Na₂Cs₂OIBr (I4mm, tetragonal)
functional: DFT (PBEsol)
ΔE_f: -1.46 eV atom⁻¹

VSc₃O₄Br₄ (Fmm2, orthorhombic), at a pressure of 3 GPa
functional: CHGNet 0.3.0+D3(BJ) (machine-learned potential)
lowest ω_opt(Γ) (< 0 if imaginary): 20.25 1/cm

TlRhTiMg (F4̄3m, cubic)
functional: DFT (PBEsol)
remark: doubtful
static dielectric constant κ: 44.9

WMoSn (I4/mmm), +1% biaxial strain in the (001) plane, other dimensions held
functional: HSE06 hybrid DFT
calculated energy band gap: 0.00 eV

NS (P21/c), at 1.5 GPa
functional: rev-vdW-DF2
remark: doubtful: a label or description may not fit the structure that was computed
calculated energy band gap: 1.72 eV

Al₂PBi (I4̄2d, tetragonal), ε_[001] = -1.5%, uniaxial
functional: DSH
calculated lowest direct band-gap energy E_dir: 1.337 eV

Ga₄Co₂Fe (I4/mmm, tetragonal)
functional: HSE06 hybrid DFT
remark: doubtful
mean atomic volume: 13.4 Å³/atom

InLaTe (P4/nmm, tetragonal)
functional: r2SCAN meta-GGA
mean atomic volume: 31.4 Å³/atom

CoPt2Cu (P4/mmm)
functional: EAM (force field)
C44: 89.61 GPa
polycrystalline Poisson's ratio ν (Hill average): 0.372
polycrystalline longitudinal elastic wave velocity v_l: 4.210 km s⁻¹
isotropic aggregate V_S: 1.898 km s⁻¹
Debye temperature from elastic constants: 272.1 K

ordered Ga₀.₅Al₀.₅Sb (I4̄2d, tetragonal)
functional: DFT-LDA
electron band mass: 0.14 m0

Al₂AgO₃Br (Cm, monoclinic)
functional: optB88-vdW
electron band mass: 0.31 m0

RuB (Immm, orthorhombic)
functional: DFT (PBEsol)
bulk resistivity at room temperature: 6.3 μΩ cm

TlCs₃F₄ (R3m, rhombohedral)
functional: TM
mean atomic volume: 25.4 Å³/atom

MoZrSe₂Te₂ (P3m1, trigonal)
functional: LAK
electronic density of states near the Fermi level (within about 0.2 eV): 0.322 states/eV per atom

Zn₂Sc₃Ge (P3̄m1, trigonal)
functional: AM05
mean atomic volume: 17.9 Å³/atom

WBa₂O₅ (Pnma, orthorhombic), ε_[100] = +1.2%, uniaxial
functional: r2SCAN meta-GGA
lattice constant a: 7.511 Å
lattice constant b: 5.728 Å
unit-cell parameter c: 11.49 Å
mass density: 7.237 g/cm³
⟨d_NN⟩: 2.095 Å
shortest W nearest-neighbour distance: 1.833 Å
experiment: WBa2O5 (Pnma): a = 7.383, b = 5.714, c = 11.47 Å (single crystal, single-crystal X-ray diffraction, on the paper's own axes)

GaAgIrTi (F4̄3m, cubic)
functional: DFT (PBEsol)
lowest ω_opt(Γ) (< 0 if imaginary): 84.29 1/cm

Sc5YN6 (P2/m)
functional: r2SCAN meta-GGA
m_h* (harmonic average over directions): 0.352 m0

La₄Se₃O₄ (Amm2, orthorhombic), under biaxial strain of -2.4% in the (010) plane
functional: r2SCAN meta-GGA
remark: without LO-TO splitting
top zone-centre optical mode: 493 1/cm

Pb2BiSbSe5 (Cm)
functional: MS-B86bl
remark: doubtful
m_h* (harmonic average over directions): 0.196 m0

ordered TaMo₁.₅W₀.₅ (Cmmm, orthorhombic)
functional: PET-OMat-S (machine-learned potential)
isotropic aggregate V_S: 2.501 km s⁻¹
Debye temperature from elastic constants: 328.1 K

Al₅GaN₅Sb (P3m1, trigonal)
functional: r2SCAN meta-GGA
electronic density of states near the Fermi level (within about 0.4 eV): 0.086 states/eV per atom

SnTlCl₃ (R3̄, rhombohedral)
functional: rVV10
ΔE_f: -1.19 eV atom⁻¹

La₂CuN₂ (I4/mmm, tetragonal)
functional: r2SCAN+D3(BJ)
electronic density of states near the Fermi level (within about 0.2 eV): 0.318 states/eV per atom

Sc₃YC₂Te₂ (P3m1, trigonal)
functional: SevenNet-0 (machine-learned potential)
ΔE_f: -0.93 eV atom⁻¹

MgScRhSn (F-43m)
functional: DFT (PBEsol)
bulk modulus B_0: 100 GPa

MgCdZnS3 (R3m)
functional: DFT-LDA
calculated energy band gap: 1.83 eV

In₂Mg₂O₅ (R3m, rhombohedral)
functional: SCAN+rVV10
remark: doubtful
m_h* (harmonic average over directions): 2.464 m0

SnNiAu (P4/nmm, tetragonal)
functional: WC
remark: doubtful: it includes the strain energy of another functional's geometry
ΔE_f: -0.17 eV atom⁻¹

zinc-blende CdSe (F4̄3m, cubic)
functional: PET-OMat-S (machine-learned potential)
mean atomic volume: 29.9 Å³/atom
experiment: CdSe (P63mc): volume = 28.05 Å³/atom (diffraction)

Cu₃SbS₄ (P4̄3m, cubic)
functional: r2SCAN meta-GGA
lattice constant a: 5.373 Å
mass density: 4.717 g/cm³
⟨d_NN⟩: 2.308 Å
shortest Cu nearest-neighbour distance: 2.286 Å
d_max from Cu to its first coordination shell: 2.286 Å
experiment: Cu3SbS4 (famatinite, I-42m): density = 4.687 g/cm³ (299 K, X-ray density)

PtRuW₂ (Cmmm, orthorhombic)
functional: HSE06 hybrid DFT
mean atomic volume: 14.8 Å³/atom